[DFT-PBEsol] MnSnNP (P3m1), +1% uniaxial strain along [1-100]: density of states within about 0.2 eV of the Fermi level = 0.512 states/eV per atom, mean Fermi velocity = 3.069 10⁵ m/s, spin polarisation near the Fermi level = -26.66 %, largest spin moment on one atom = 2.022 μB, energy relative to the unstrained cell = 0.462 meV/atom, uniaxial stress, positive in tension = 0.944 GPa
[DFT (LDA)] Au2AgSn (P-6m2, No. 187), +2% biaxial strain parallel to (0001): density of states within about 0.2 eV of the Fermi level = 0.434 states/eV per atom, energy relative to the unstrained cell = 1.400 meV/atom, mean in-plane stress, positive in tension = 1.117 GPa
[DFT-PBE] NaBiRu2O6 (P4mm, No. 99): density of states within about 0.2 eV of the Fermi level = 0.529 states/eV per atom
[DFT-PBEsol] Co3Au3Sn2 (P-6m2, No. 187), (0001)-plane biaxial strain: +3%, cell clamped out of plane: density of states within about 0.2 eV of the Fermi level = 1.257 states/eV per atom, spin polarisation near the Fermi level = -63.75 %, largest spin moment on one atom = 1.290 μB, mean in-plane stress, positive in tension = 6.620 GPa
[revPBE] rutile VO2 (P42/mnm, No. 136): density of states within about 0.2 eV of the Fermi level = 0.505 states/eV per atom, spin polarisation near the Fermi level = 98.21 %, largest spin moment on one atom = 1.057 μB
[r²SCAN+rVV10] WReS3Te (P3m1): density of states within about 0.2 eV of the Fermi level = 0.295 states/eV per atom, spin polarisation near the Fermi level = 53.52 %, largest spin moment on one atom = 0.682 μB
[DFT-PBE] La2NP (R-3m), +1% biaxial strain in the (0001) plane (remark: doubtful): density of states within about 0.2 eV of the Fermi level = 0.088 states/eV per atom
[DFT (LDA)] SnTiMoTe6 (Cm, No. 8): density of states within about 0.2 eV of the Fermi level = 0.511 states/eV per atom
[DFT-PBEsol] TaN (P63/mmc), on the lattice of TcN: density of states within about 0.2 eV of the Fermi level = 0.217 states/eV per atom, mean Fermi velocity = 5.465 10⁵ m/s
[DFT-PBEsol] TiVGe2Si2 (F222, No. 22): density of states within about 0.2 eV of the Fermi level = 0.345 states/eV per atom
[DFT-PBE] CrNiAs (P-62m, No. 189), +6.75% shear deformation between [11-20] and [1-100]: density of states within about 0.2 eV of the Fermi level = 0.511 states/eV per atom, spin polarisation near the Fermi level = 42.42 %, largest spin moment on one atom = 2.643 μB [experimental value: unstrained CrNiAs (P-62m): ordered moment = 1.25 μB (powder, for Cr, neutron diffraction)]
[DFT-PBE] PdNiGe2 (Pmn21, No. 31), uniaxial strain ∥ [001]: +0.5%: density of states within about 0.2 eV of the Fermi level = 0.336 states/eV per atom, energy relative to the unstrained cell = 0.136 meV/atom, uniaxial stress, positive in tension = 0.478 GPa
[DFT-PBEsol] K4CuP2 (R-3m, No. 166), with the lattice vectors of K4CdP2: density of states within about 0.2 eV of the Fermi level = 0.554 states/eV per atom, spin polarisation near the Fermi level = -47.01 %, largest spin moment on one atom = 0.154 μB
[BLYP] TiGeSi (C2/c, No. 15): density of states within about 0.2 eV of the Fermi level = 0.379 states/eV per atom
[DFT (LDA)] PbSnSbCl (Amm2, No. 38): density of states within about 0.2 eV of the Fermi level = 0.332 states/eV per atom, mean Fermi velocity = 6.997 10⁵ m/s
[DFT (r2SCAN)] La2CdSn (Amm2, No. 38): density of states within about 0.2 eV of the Fermi level = 1.165 states/eV per atom, mean Fermi velocity = 1.856 10⁵ m/s
[revPBE+D3(BJ)] SrAuSi3 (I4mm), +2.25% biaxial strain in the (001) plane, other dimensions held: density of states within about 0.2 eV of the Fermi level = 0.270 states/eV per atom, mean in-plane stress, positive in tension = 4.142 GPa
[LAK] PdCoOS (R3m, No. 160), (11-20)-plane biaxial strain: +2%, cell clamped out of plane (remark: doubtful): density of states within about 0.2 eV of the Fermi level = 0.198 states/eV per atom
[DFT (LDA)] CaZn2PSb (P3m1, No. 156): density of states within about 0.2 eV of the Fermi level = 0.055 states/eV per atom
[LAK] Ag5AuIn2 (C222), -0.8% uniaxial strain along [010] (remark: doubtful: the k-mesh, or the interpolation on it, may be too coarse): density of states within about 0.2 eV of the Fermi level = 0.289 states/eV per atom
[DFT-PBE] PbSb (Fm-3m, No. 225), with the lattice vectors of PbBi (remark: doubtful: the k-mesh, or the interpolation on it, may be too coarse): density of states within about 0.2 eV of the Fermi level = 0.842 states/eV per atom, mean Fermi velocity = 10.47 10⁵ m/s
[DFT (r2SCAN)] Sn2CdSeTe2 (P3m1, No. 156), with the lattice vectors of Sn2GeSeTe2 (remark: doubtful): density of states within about 0.2 eV of the Fermi level = 0.060 states/eV per atom
[r²SCAN+rVV10] ZrTi2N3 (Immm, No. 71), +0.5% biaxial strain parallel to (001): density of states within about 0.2 eV of the Fermi level = 0.415 states/eV per atom
[DFT (LDA)] ZrW2S6 (P-3m1, No. 164): density of states within about 0.2 eV of the Fermi level = 0.338 states/eV per atom
[DFT (r2SCAN)] Ag3Cu3Sn2 (Pm, No. 6): density of states within about 0.2 eV of the Fermi level = 0.246 states/eV per atom
[DFT (r2SCAN)] Cu3Sn (P63/mmc, No. 194), uniaxial strain ∥ [1-100]: +3%: density of states within about 0.2 eV of the Fermi level = 0.267 states/eV per atom, uniaxial stress, positive in tension = 2.386 GPa
[PW91] SnGe (P63/mmc, No. 194): density of states within about 0.2 eV of the Fermi level = 0.543 states/eV per atom, mean Fermi velocity = 9.602 10⁵ m/s
[DFT (LDA)] ZrMoN2 (P-6m2, No. 187), +2% biaxial strain parallel to (10-10): density of states within about 0.2 eV of the Fermi level = 0.363 states/eV per atom
[optB88-vdW] SnGe3 (P-4m2, No. 115), +2% biaxial strain parallel to (100): density of states within about 0.2 eV of the Fermi level = 0.098 states/eV per atom, energy relative to the unstrained cell = 7.041 meV/atom, mean in-plane stress, positive in tension = 1.973 GPa
[PBEsol+D3(BJ)] In2AsBi (P-4m2): density of states within about 0.2 eV of the Fermi level = 0.437 states/eV per atom, mean Fermi velocity = 9.487 10⁵ m/s
[PW91] Fe2PtCo (Pmmm, No. 47): density of states within about 0.2 eV of the Fermi level = 1.063 states/eV per atom, mean Fermi velocity = 2.972 10⁵ m/s, spin polarisation near the Fermi level = -53.80 %, largest spin moment on one atom = 2.693 μB
[DFT-PBE] NiCuAl (P3m1, No. 156): density of states within about 0.2 eV of the Fermi level = 0.547 states/eV per atom, mean Fermi velocity = 4.820 10⁵ m/s